Computed values

compound & space group & case & experimental value & functional & remark & result \\
\hline
ordered Ge$_{0.5}$Sn$_{0.5}$Pb$_2$C$_2$ & I$\bar{4}$, tetragonal & - & - & r²SCAN & - & C44 70.56 GPa; ν$_H$ 0.236; v$_L$ (polycrystal) 4.218 km/s; transverse wave speed c$_T$ in a polycrystalline solid 2.481 km/s; Debye temperature Θ$_D$ from the average sound velocity 300.5 K \\
CrGeO$_3$ & Pmma, orthorhombic & spins antiparallel between neighbouring (100) planes & - & rVV10 & - & computed band gap 0.00 eV \\
CoCuLuBaO$_5$ & P4mm, tetragonal & - & - & PBEsol+SOC & - & net magnetic moment μ 0.33 Bohr magnetons per atom \\
ordered NbSSe$_{0.5}$Te$_{0.5}$ & Pm, monoclinic & lattice fixed to that of Ti$_2$S$_2$SeTe & - & HSE & - & computed band gap 0.00 eV \\
paramontroseite vanadium(IV) oxide & - & - & a = 9.39, b = 2.93, c = 4.89 Å (diffraction, on the paper's own axes), density 4 g/cm³ (paramontroseite, orthorhombic) & r²SCAN & - & unit cell dimension a 9.286 Å; b lattice parameter 2.835 Å; unit-cell parameter c 4.807 Å; density 4.353 g/cm³; ⟨d$_{NN}$⟩ 1.845 Å; shortest O–neighbor distance in the first coordination shell 1.835 Å \\
CH4N2O & Pnma & - & - & HSE06+D3 & - & average electron effective mass 1.09 m_e \\
Ga2AlN2As & P63mc & - & - & rSCAN & - & computed band gap 0.00 eV \\
Pt-Ag compound Pt$_5$Ag & P$\bar{6}$2m, hexagonal & - & - & EAM (force field) & - & incompressibility 256 GPa \\
Si5H10N2Te2 & C2/c & at 6 GPa & - & rVV10 & - & computed band gap 1.87 eV \\
ordered CsAl$_{0.5}$In$_{0.5}$C$_2$O$_6$ & P$\bar{1}$, triclinic & - & - & SevenNet-0 (machine-learned potential) & without LO-TO splitting & highest optical phonon frequency at Γ 1497 cm-1 \\
Ba$_2$OTe & P4/nmm, tetragonal & - & - & GAM & - & strong optical absorption onset E$_{onset}$ at 10 μm⁻¹ 2.721 eV; power reflection coefficient at 589 nm 21.72 %; index of refraction at 589 nm 2.745; 589 nm extinction coefficient 0.048; index of refraction at 193 nm 1.221; 193 nm extinction coefficient 1.557 \\
AlRbAsH & P6$_3$mc, hexagonal & lattice fixed to that of RbAlPH & - & HSE & - & computed E$_g$ (direct) 3.157 eV; VRH shear modulus G 26.82 GPa; isotropic Young's modulus in the Voigt–Reuss–Hill (VRH) scheme 67.88 GPa; C11 97.99 GPa; C12 43.90 GPa; C13 25.27 GPa \\
ordered Ga$_{0.625}$Al$_{0.375}$P$_{0.75}$As$_{0.25}$ & Cm, monoclinic & - & - & PET-OMat-S (machine-learned potential) & without LO-TO splitting & highest optical phonon frequency at Γ 431 cm-1 \\
K4Na2PBi & P-6m2 & - & - & GGA-PBEsol & - & density 2.690 g/cm³; ⟨d$_{NN}$⟩ 3.254 Å; unit cell dimension a 5.447 Å; unit-cell parameter c 10.62 Å; average P-site bond length (11 nearest neighbors) 3.418 Å \\
W$_5$Se$_2$ (tungsten selenide) & I4/mmm, tetragonal & - & - & GFN1-xTB (tight binding) & doubtful: it relaxed to a cell whose proportions differ from the given one's by over 8% & lowest q = 0 optical phonon frequency ν$_{opt}$ (minus sign if imaginary) 55.88 cm-1 \\
LaWN3 & C2/m & - & - & r²SCAN & - & average electron effective mass 0.46 m_e \\